DFT results

compound  space group  case  method  remark  result  measured
B2 RuAl  Pm-3m  +2% biaxial strain in the (111) plane, other dimensions held  rev-vdW-DF2  without LO-TO splitting  highest optical phonon frequency at Γ 300 1/cm  -
willemite-II silicon nitride  I4̄3d  -  MACE-MPA-0 (machine-learned potential)  -  mean atomic volume 9.8 Å³ per atom  Si3N4 (P63/m): volume = 10.40 Å³/atom (295 K, diffraction)
GaIn₂BAs₄  I4̄  ε_biax = +1% in the (100) plane  HSE06@PBE  -  calculated VBM–CBM gap 0.99 eV  -
Tl₂EuNa  P4/mmm  -  DFT-PBE  -  density of states at the Fermi energy 0.848 states/eV per atom; maximum spin magnetic moment on a single atom 6.609 Bohr magnetons  -
Ni₄ZrSrP₄  C2/m  ε_biax = -1% in the (100) plane  DFT-PBEsol  -  mean atomic volume 13.5 Å³ per atom  -
HfZrO₄  Pnc2  -  DFT-HSE06  -  calculated VBM–CBM gap 6.19 eV  -
NiAs-type AlP  P63/mmc  +0.5% biaxial strain in the (0001) plane  DFT-PBEsol  without LO-TO splitting  highest optical phonon frequency at Γ 437 1/cm  -
zincblende indium phosphide  F4̄3m  -  DFT (LDA)  -  m_h* (harmonic average over directions) 0.116 mₑ  hole mass = 0.4 m_e (sphalerite)
TiHfPb₂O₆  R3m  -  DFT-PBEsol  doubtful: it includes the strain energy of another functional's geometry  relative total energy (Pmm2 phase taken as zero) 1.21 meV per atom  -
Ni₄FePr  P6̄m2  -  DFT-PBEsol  -  mean atomic volume 13.2 Å³ per atom  -
Ge3Si5  Cm  +3% uniaxial strain along [100], other dimensions held  DFT-PBEsol  -  strain energy 9.590 meV per atom; uniaxial normal stress (compression negative) 4.917 GPa  -
Al₃Mn₆TaAs₃  P6̄m2  (0001) plane strained biaxially by -3.6%, remaining dimensions unchanged  DFT-PBEsol  -  total magnetic moment per atom 0.75 μB/atom  -
magnesium sulfide (MgS)  P6₃mc  -  PET-OMat-S (machine-learned potential)  -  mean atomic volume 23.1 Å³ per atom  MgS (Fm-3m): volume = 17.61 Å³/atom (diffraction)
Ga5AlAs6  Cm  -1.5% biaxial strain in the (001) plane  MACE-MPA-0+D3(BJ) (machine-learned potential)  -  mean atomic volume 22.4 Å³ per atom  -
bismuth sulfide (Bi₂S₃)  -  2D slab, uniaxial ε = +6% along the shortest lattice translation  PBE+D3  -  electron effective mass m* 0.15 mₑ  -
Al₄As₃Sb  R3m  at 4 GPa  DFT-r2SCAN  -  electron effective mass m* 0.31 mₑ  -
Ta₂LiKO₆  R32  at 2 GPa  HSE06@PBE  -  calculated VBM–CBM gap 4.43 eV  -
Zn₂HgMgO₄  P3m1  +4.5% shear, axes [0001] and [11̄00]  PET-OMAD-S (machine-learned potential)  without LO-TO splitting  highest optical phonon frequency at Γ 588 1/cm  -
Ba2ZrTiO6  Fm-3m  -1% uniaxial strain along [110]  AM05  -  electron effective mass m* 0.56 mₑ  -
Ta₂LuLaO₈  P2  -  DFT-PBE  doubtful  electron effective mass m* 2.20 mₑ  -
Pb2Hg2S3Se  R3m  -  DFT-PBE  -  mean atomic volume 32.2 Å³ per atom  -
Ge₂HfTiO₈  Immm  -  DFT-PBE  doubtful: it includes the strain energy of another functional's geometry  formation enthalpy -2.32 eV/atom  -
tetragonal palladium sulfide  -  at 12 GPa  DFT-r2SCAN  -  volumetric change -7.541 %  -
CaSrNa₅P₃  I4̄m2  -  DFT-PBE  -  mean atomic volume 26.0 Å³ per atom  -
Ni₃CoFe₂Mn₂  P4mm  at 20 GPa  DFT-PBE  doubtful  spin polarisation near the Fermi level -2.81 %  -
boron phosphide (BP)  P6₃/mmc  -  r²SCAN+rVV10  -  bulk modulus 73 GPa  BP (F-43m): bulk modulus = 169 GPa
h-boron nitride  P6₃/mmc  ε_biax = -0.75% in the (0001) plane  DFT (LDA)  -  strain energy 3.654 meV per atom; average of the two in-plane principal stresses (tension taken as positive) -8.830 GPa  -
SiSn  Fm3̄m  -  DFT (LDA)  -  mean atomic volume 21.7 Å³ per atom  -
CdNa₂Se₂  Ibam  using the Na₂ZnSe₂ cell parameters  DFT-PBEsol  -  calculated VBM–CBM gap 1.45 eV  -
Sn₂GeSiTe₈  Pmmm  -  DFT-r2SCAN  -  mean atomic volume 32.7 Å³ per atom  -
Al₂AsSb  P3m1  -  DFT-PBE  -  mean atomic volume 26.8 Å³ per atom  -
Al₈TaTi₃  Imm2  ε_biax = +1% in the (010) plane  PET-OMat-S (machine-learned potential)  -  strain energy 1.841 meV per atom; average of the two in-plane principal stresses (tension taken as positive) 1.835 GPa  -